Simulation summary

CdNi₂Ga (P4/mmm) by WC => E_f -0.2 eV per atom
Ca₂GaIO₆ (R3) by LC-ωPBE (remark: without LO-TO splitting) => highest Γ-point phonon frequency 813 1/cm
Ta₂W₇ (P3̄m1) by optB88-vdW => volume 17 Å³ per atom
Ba₂RuInO₆ (Fm3̄m), (111) in-plane biaxial strain of +1% by B1WC (remark: not the ground state) => magnetic moment per atom 0.3 μB per atom
Sr₃MgAg₂ (P4/mmm) by hybrid DFT (HSE06) (remark: without LO-TO splitting) => highest Γ-point phonon frequency 158 1/cm
BaMn₂NAs (I4mm) by DFT (PBEsol) (remark: without LO-TO splitting) => highest Γ-point phonon frequency 426 1/cm
PbHfO₃ (P2₁/m) by mBEEF => volume 15 Å³ per atom [lab value: PbHfO3 (Pbam): volume 14.10 Å³/atom (100 K, diffraction)]
LaRh₂Zn₂B (P4/mmm) by WC => electronic DOS in a window of about ±0.2 eV centered on the Fermi energy 0.337 states/eV per atom
PtB₂O₄ (C2/c) by DFT (PBEsol) => lowest optical-branch frequency at the BZ center (negative for an imaginary mode) 102.2 1/cm
Ta5Zn (P-62m) by hybrid DFT (HSE06) => electronic DOS in a window of about ±0.2 eV centered on the Fermi energy 1.051 states/eV per atom
KRhSe₂ (R3m) by DFT (PBEsol) => directionally averaged hole effective mass (harmonic mean) 1.296 m_0, Hill shear modulus 29.26 GPa, Young's modulus (Voigt–Reuss–Hill average) 75.12 GPa, elastic tensor component C11 115.5 GPa, elastic tensor component C12 44.96 GPa
ordered WOI₃.₅Br₀.₅ (P1) by r2SCAN+rVV10 (remark: without LO-TO splitting) => highest Γ-point phonon frequency 818 1/cm
AgCu₅ (P4/mmm) by BEEF-vdW => lowest optical-branch frequency at the BZ center (negative for an imaginary mode) 74.67 1/cm
RuPt5 (Cmmm), on the lattice of RuIr5 by DFT (PBEsol) => electronic DOS in a window of about ±0.2 eV centered on the Fermi energy 1.405 states/eV per atom
Y₃FeZn₂ (P4/mmm) by DFT (PBEsol) => ρ 6.071 g/cm3, mean nearest-neighbour (NN) spacing 2.966 Å, unit cell dimension a 3.429 Å, unit-cell parameter c 10.54 Å, mean distance d_avg of the 8 nearest atoms from the Fe site 2.906 Å
MgHgBeS3 (Imm2) by DFT (PBEsol) => calculated bandgap 1.5 eV
Cu₂MnSiSe₄ (I4̄2m) by optB88-vdW => highest spin moment of any atom 4.142 μ_B
ordered Sr₀.₂₅Ca₀.₇₅Te₀.₅S₀.₅ (Cmmm), (001) in-plane biaxial strain of +0.75% by AK13 => average ε∞ 4.595, isotropically averaged refractive index n(λ → ∞) 2.143
Mg2CdZnTe4 (Pmm2) by DFT (PBEsol) => lowest optical-branch frequency at the BZ center (negative for an imaginary mode) 33.88 1/cm, average ε∞ 7.093, isotropically averaged refractive index n(λ → ∞) 2.663
HfMn2Cu2Zn (Imm2) by MACE-MPA-0 (machine-learned potential) => volume 14 Å³ per atom
A15 V₃Ir, +3% axial strain in the [001] direction by WC => volume 14 Å³ per atom [lab value: unstrained V3Ir (Pm-3n): volume 13.70 Å³/atom (diffraction)]
Sn₂Si₇C (R3m), (0001) in-plane biaxial strain of -1.5% by DFT-LDA => volume 19 Å³ per atom
InBiTe2 (C2/m) by DFT (r2SCAN) => Hill shear modulus 8.52 GPa, Young's modulus (Voigt–Reuss–Hill average) 23.29 GPa, Γ-point frequency of the computational cell's topmost phonon branch 159.0 1/cm, isotropic Poisson ratio (VRH) 0.367, speed of sound (longitudinal, polycrystalline) 2.536 km/s, transverse acoustic velocity vT in polycrystalline form 1.162 km/s
RhRu (Pm-3m) by hybrid DFT (HSE06) (remark: doubtful; without LO-TO splitting) => highest Γ-point phonon frequency 132 1/cm
ordered Sr₀.₅Ca₀.₅CdSn (P3m1) by DFT (PBEsol) => lowest optical-branch frequency at the BZ center (negative for an imaginary mode) 71.90 1/cm
wurtzite CdS (P63mc), +2% uniaxial strain along [0001] by hybrid DFT (HSE06) => calculated smallest valence-to-conduction band gap at the same k-point 2.150 eV [lab value: unstrained CdS (greenockite, P63mc): band gap 2.4 eV]
AgCuSb (F-43m) by HISS => volume 20 Å³ per atom
Ag₃PdNi (P2/m) by EAM (force field) (remark: without LO-TO splitting) => highest Γ-point phonon frequency 217 1/cm
V (Im3̄m), +0.75% axial strain in the [111] direction by hybrid DFT (HSE06) => calculated bandgap 0.0 eV [lab value: unstrained V (Im-3m): band gap 0 eV (a metal, no gap)]
GaAlNAs (Cc) by vdW-DF => calculated bandgap 0.8 eV
Y2CN2O2 (P63/mmc) by DFT (r2SCAN) (remark: doubtful: two programs disagree under PBEsol) => c-axis κ_lat at 300 K 4.616 W/(m·K)
LaSc₂InN (P4/mmm) by hybrid DFT (HSE06) => volume 21 Å³ per atom